[SevenNet-0 (machine-learned potential)] Ca2 Hf1 O6 Ti1 (space group I4/m), uniaxial strain ∥ [100]: +2.4%: volume = 12.5 A^3/atom
[DFT (PBEsol)] BaSb (space group Fm-3m): volume = 42.0 A^3/atom
[GFN1-xTB (tight binding)] C5 Si4 W1 (space group R3m): volume = 11.8 A^3/atom
[r2SCAN+D4] C22H14 (space group P-1), pressure: 0.5 GPa: volume = 8.8 A^3/atom [experiment: C22H14 (P-1) at ambient pressure: volume = 9.68 Å³/atom (293 K, diffraction)]